DFT results

Compound; Symmetry; Case; experimental value; Theory; net spin moment [μ_B/atom]
intermetallic Fe3Ni2; P4/mmm; +2% biaxial strain parallel to (001); unstrained Fe0.6Ni0.4 (alloy, Fm-3m): saturation moment per atom = 1.673 μB (5 K, SQUID magnetometry); PBEsol; 1.77